Calculated properties

formula	space group	case	measured	functional	remark	theoretical band-gap energy [eV]
cubic perovskite MnKCl3	-	-3% (111) biaxial strain	-	SCAN+rVV10	-	3.73
BiAs7S12	Pm	-	-	HSE06+D3(BJ)	-	1.57
N	P6_3/mmc	(0001) in-plane biaxial strain of +2%, no out-of-plane cell relaxation	N2 (Pa-3): optical gap = 8.5 eV (film, 6 K, VUV absorption)	HSE06+D3	-	9.31
GaAlBAs2P	P1	-	-	PBEsol	doubtful: it relaxed to a cell whose proportions differ from the given one's by over 8%	0.44
K2TiN2	P-3m1	+2.4% biaxial strain in the (0001) plane, other dimensions held	-	r2SCAN	-	0.00
LiPt2La3Mg3	P-62m	-	-	PBEsol	-	0.00
Al3Zn2NiY3	P-62m	-	-	WC	-	0.00
ordered Zr2Al0.5In0.5	Pm	-	-	HSE06	-	0.00
TaPt3Se8	C2/m	at 6 GPa	-	r²SCAN+rVV10	-	0.00
Se2Br	C2/m	-	-	evGW0@r²SCAN	-	1.22
Ni4PdMn	F-43m	tetrahedral magnetic structure	-	PBEsol	-	0.00
ordered Sn0.5Ge0.5Ga2Se4	R3m	cell parameters taken from SnGeIn4Se8	-	AM05	-	0.00